DFT results

When VScB4 [P6/mmm, No. 191] is calculated with PET-MAD-S 1.6 (machine-learned potential), the incompressibility is 179 GPa. We ran HSE06 on Ga2CuAuO4 [P-6m2, No. 187] and found that its computed E_g (direct) is 2.949 eV. We ran GFN1-xTB (tight binding) on In3BP3As [Cm, No. 8] and found that its volume per atom is 22.6 Å³ per atom. When C40 WSi2 is calculated with HISS, the computed band-gap energy is 0.51 eV. In experiments on WSi2 (hexagonal, P6222), the band gap is 0.4 eV (film, resistivity vs temperature). When Sr2Ru4Si3Ge [Amm2] is calculated with r²SCAN, the density ρ is 6.582 g/cm3, the average distance from each atom to its closest neighbor is 2.553 Å, the a-axis lattice constant is 6.026 Å, the cell length b is 6.025 Å, the length of lattice vector c is 10.23 Å and the avg. distance from Ge to its 4 NNs is 2.443 Å. When NiScLiSi [F-43m, No. 216] (biaxial ε_∥ = +2.4%, (001) plane) is calculated with BLYP, the volume per atom is 14.1 Å³ per atom. When Ca3SrTe2S2 [Cmmm, No. 65] (biaxial ε_∥ = +1.5%, (001) plane) is calculated with r²SCAN, the computed band-gap energy is 2.23 eV. We ran PET-OMAD-S (machine-learned potential) on AlB2N3 [P3m1, No. 156] (biaxial ε_∥ = -1%, (11-20) plane) and found that its average lattice thermal conductivity at 300 K is 125.5 W/(m K), its in-plane (⊥ c) lattice thermal conductivity at 300 K is 147.3 W/(m K), its c-axis component of the lattice thermal conductivity tensor at 300 K is 81.92 W/(m K) and its isotopically pure lattice thermal conductivity κ_pure at 300 K, averaged over x, y and z is 134.9 W/(m K). When SrCaCl2Br2 [P-1] is calculated with r²SCAN, the computed E_g (direct) is 5.715 eV. We ran PET-MAD-S 1.6 (machine-learned potential) on Mg2YAg3 [P4/mmm] and found that its G_VRH is 25.57 GPa, its VRH Young's modulus is 67.41 GPa, its second-order elastic constant C11 is 72.87 GPa, its second-order elastic constant C12 is 55.03 GPa, its second-order elastic constant C13 is 52.15 GPa and its second-order elastic constant C33 is 95.48 GPa. We ran GGA-PBEsol on Ca3NAs [P63/mmc, No. 194] and found that its volume per atom is 21.4 Å³ per atom. In experiments on Ca3NAs (Pnma), the volume is 21.54 Å³/atom (diffraction). When InSc2YP [P4/mmm, No. 123] is calculated with GGA-PBEsol, the computed band-gap energy is 0.00 eV. We ran HSE06 on NiCu2Ba [R3m, No. 160] and found that its volume per atom is 21.1 Å³ per atom. When Si3Sb4 [P63/m] is calculated with BEEF-vdW (remark: doubtful), the electronic DOS in a window of about ±0.4 eV centered on the Fermi energy is 0.337 states/eV per atom. We ran HSE06+BSE on Lu2ScF9 [R-3] (remark: doubtful) and found that its binding energy E_bind of the lowest momentum-direct exciton is 2.376 eV, its energy of the lowest optically active exciton is 6.298 eV and its refractive index at 589 nm including excitonic effects is 1.585. When C2BiO3 [C2/m, No. 12] (biaxial ε_∥ = -1.6%, (100) plane) is calculated with MACE-MPA-0+D3(BJ) (machine-learned potential), the energy difference ΔE with respect to the unstrained lattice is 3.173 meV/atom and the avg. in-plane stress (+ = tension) is -2.284 GPa. We ran v2-sregTM on Ir5Fe [Cmmm, No. 65] and found that its electronic DOS in a window of about ±0.4 eV centered on the Fermi energy is 1.014 states/eV per atom and its maximum local spin moment is 2.801 μB. When VTaC2 [Pmmn, No. 59] is calculated with LDA, the enthalpy of formation is -0.57 eV atom⁻¹. When SrO2 [Cmcm, No. 63] (biaxial ε_∥ = -1%, (001) plane) is calculated with GGA-PBEsol, the volume per atom is 16.8 Å³ per atom. When unstrained SrO2 (I4/mmm) is measured, the volume is 13.76 Å³/atom (diffraction). When SnCu2SiO6 [Pmm2, No. 25] is calculated with SCAN (remark: not the ground state), the maximum local spin moment is 0.706 μB. We ran vdW-DF3-opt2 on AlTlMn4 [Cmmm, No. 65] and found that its computed band-gap energy is 0.00 eV. We ran HSE06 on Ca2N2H [C2/c] (on the lattice of Ba2N2H) and found that its computed band-gap energy is 0.00 eV. We ran HSE06 on Ti [P6/mmm, No. 191] (-2.4% uniaxial deformation along [1-100]) and found that its computed band-gap energy is 0.00 eV. In experiments on unstrained Ti (P63/mmc), the band gap is 0 eV (a metal, no gap). We ran AM05 on ScAsSSe3 [P1] and found that its volume per atom is 26.2 Å³ per atom. We ran EV93 on SnKF3 [P21/m, No. 11] and found that its ⟨ε_∞⟩ is 2.585 and its directionally averaged long-wavelength refractive index is 1.608. We ran r²SCAN on GaCd2LiTe4 [I-42m, No. 121] (at p = 6 GPa) and found that its volume per atom is 28.7 Å³ per atom. When ZrAg2Cl6 [R-3, No. 148] ((0001) biaxial strain, ε_∥ = +2%, ε_⊥ = 0) is calculated with r2SCAN+D3(BJ), the lowest optical-branch frequency at the BZ center (negative for an imaginary mode) is 29.99 cm⁻¹. When CoW [P4/mmm, No. 123] is calculated with r²SCAN, the electron-phonon resistivity at 300 K is 7.0 micro-ohm cm. When W3Ti2Ta [P4/mmm, No. 123] is calculated with GGA-PBEsol (remark: without LO-TO splitting), the ω_max(Γ) is 263 cm⁻¹. When ScNiCu [Imma] is calculated with r²SCAN, the electron-phonon resistivity at 300 K is 23.2 micro-ohm cm. When AuPdCa2 [Fm-3m, No. 225] (biaxial ε_∥ = +0.5%, (110) plane) is calculated with WC, the electronic DOS in a window of about ±0.2 eV centered on the Fermi energy is 0.464 states/eV per atom and the mean Fermi velocity ⟨v_F⟩ is 6.874 10⁵ m/s. We ran GGA-PBEsol on AgZnPd4Ca4 [C2/m, No. 12] and found that its longitudinal wave velocity of the polycrystalline aggregate is 4.276 km s⁻¹, its v_t (polycrystal) is 2.179 km s⁻¹ and its θ_D from elastic constants is 263.6 K.